Calculated properties

## CuGa$_3$La [No. 107]
DFT (PBEsol) results
calculated band gap: 0.0 eV
observed: band gap 0 eV (a metal, no gap)

## Hg$_2$LiTe$_4$Tl [No. 121]
SG4 results
mean atomic volume: 34 Å³ per atom

## C$_{12}$H$_{10}$CuN$_{12}$ [No. 2], under biaxial strain of -0.75% in the (001) plane
HSE06+D3(BJ) results
net magnetization: 0.0 μ_B/atom

## wadsleyite (Mg$_2$O$_4$Si), under biaxial strain of +2.4% in the (001) plane
DFT (r2SCAN) results
calculated lowest direct bandgap: 5.337 eV
observed: unstrained Mg2O4Si (forsterite, Pnma): band gap 8.4 eV (single crystal)

## Mg$_4$SeTe$_4$Zn [No. 119]
DFT (PBEsol) results
remark: without LO-TO splitting
highest Γ-point phonon frequency: 297 cm^-1

## La$_4$O$_3$ [No. 139], under biaxial strain of +1% in the (001) plane
optB88-vdW results
density of states within about 0.2 eV of the Fermi energy: 0.767 states/eV per atom

## C$_2$N$_3$Ti$_4$V [No. 160]
DFT (LDA) results
density of states within about 0.2 eV of the Fermi energy: 0.346 states/eV per atom

## AlAu$_3$O$_6$ [No. 12], -1% axial strain in the [010] direction
hybrid DFT (HSE06) results
longest Al–X distance (X = first-shell neighbor): 1.966 angstrom
average strain perpendicular to the loading direction: 0.384 %

## RhC$_6$N$_6$H$_3$ [No. 162], under biaxial strain of +1.2% in the (0001) plane
rVV10 results
remark: doubtful: it relaxed to a cell whose proportions differ from the given one's by over 8%
mean atomic volume: 14 Å³ per atom

## Al$_2$FeIr$_2$MnNb$_2$ [No. 115]
DFT (LDA) results
mean atomic volume: 14 Å³ per atom

## CuGaMgTi [No. 47]
DFT (PBEsol) results
remark: without LO-TO splitting
highest Γ-point phonon frequency: 320 cm^-1

## F$_6$TiZn [No. 225], P = 12 GPa
DFT (PBEsol) results
calculated lowest direct bandgap: 4.059 eV

## CrFe$_3$Ti$_4$ [No. 123]
DFT (PBEsol) results
density of states within about 0.2 eV of the Fermi energy: 0.651 states/eV per atom

## Fe2CoPd9 [P4/mmm], +2.25% shear strain between [001] and [100]
DFT (PBEsol) results
net magnetization: 1.0 μ_B/atom

## CoFeNiPt [No. 47]
DFT (r2SCAN) results
density of states within about 0.2 eV of the Fermi energy: 0.497 states/eV per atom
mean Fermi speed: 4.751 10⁵ m/s
spin polarization around the Fermi energy: -42.43 %
maximum local spin moment: 3.130 Bohr magnetons

## GeH$_6$Hg [No. 225]
WC results
lowest zone-center optical phonon frequency (negative if imaginary): 178.1 cm^-1

## Ni$_7$Pd$_9$ [No. 139]
MS0 results
remark: doubtful: a reported test of magnetic order or of stability may not show what is said of it
net magnetization: 0.1 μ_B/atom

## CaNiO$_2$ [No. 123]
DFT (LDA) results
net magnetization: 0.1 μ_B/atom

## CaO$_7$SrV$_2$ [No. 5]
r²SCAN+D3(BJ)-ATM results
mean atomic volume: 15 Å³ per atom

## Fe5Co2Ni [R3m]
DFT (PBEsol) results
net magnetization: 2.1 μ_B/atom

## CSc$_2$ [No. 164], under biaxial strain of -2.25% in the (0001) plane
OFR2 results
density of states within about 0.2 eV of the Fermi energy: 0.739 states/eV per atom
mean Fermi speed: 2.192 10⁵ m/s
E$_{strain}$: 16.08 meV/atom
mean in-plane normal stress in the tension-positive convention: -6.263 GPa

## C$_6$H$_2$B$_2$Cl$_2$Se$_4$ [No. 2]
HSE06+D3(BJ) results
remark: doubtful
orientationally averaged effective hole mass (harmonic average): 3.283 m0

## HfC [Fm-3m], on the lattice of TiC
optB88-vdW results
density of states within about 0.2 eV of the Fermi energy: 0.123 states/eV per atom

## In5AlP2As4 [P4mm]
DFT (r2SCAN) results
formation energy: -0.1 eV/atom

## Cu$_2$O$_3$Sr [No. 59], under biaxial strain of +1.6% in the (010) plane
DFT (PBEsol) results
lattice parameter along the a axis: 3.985 angstrom
lattice parameter b: 11.33 angstrom
unit cell dimension c: 3.555 angstrom
density: 5.437 g/cm3
avg. NN distance r$_{NN}$: 1.996 angstrom
minimum first-shell distance around O: 1.871 angstrom

## PbS [No. 63], P = 2 GPa
r²SCAN+rVV10 results
calculated band gap: 1.3 eV
observed: PbS (Fm-3m) at ambient pressure: band gap 0.4 eV (bulk)

## C$_4$H$_6$Cl$_{10}$Sn$_4$ [No. 2]
PET-MAD-S 1.6+D3(BJ) (machine-learned potential) results
bulk modulus B$_0$: 8 GPa

## FLuO$_3$Se [No. 2], under biaxial strain of -0.5% in the (001) plane
DFT (PBEsol) results
electron effective mass: 1.71 m0

## PtPd2Au [P4/mmm], +1% biaxial strain in the (001) plane
DFT (LDA) results
density of states within about 0.2 eV of the Fermi energy: 1.433 states/eV per atom
mean Fermi speed: 2.826 10⁵ m/s
mean in-plane normal stress in the tension-positive convention: 1.569 GPa

## ordered In$_{0.5}$Al$_{0.5}$S [No. 122]
DFT (PBEsol) results
remark: doubtful: the cell is unstable against strain in DFT
elastic tensor component C$_{11}$: 79.14 GPa
elastic tensor component C$_{12}$: 50.83 GPa
elastic tensor component C$_{13}$: 24.99 GPa
elastic tensor component C$_{33}$: 28.74 GPa
elastic tensor component C$_{44}$: -22.86 GPa

## Hg$_3$Pb$_3$S$_2$Se$_4$ [No. 8]
rMS-RPBEl results
calculated lowest direct bandgap: 0.800 eV

## HfInN$_4$Zr$_4$ [No. 8]
DFT (r2SCAN) results
mean atomic volume: 15 Å³ per atom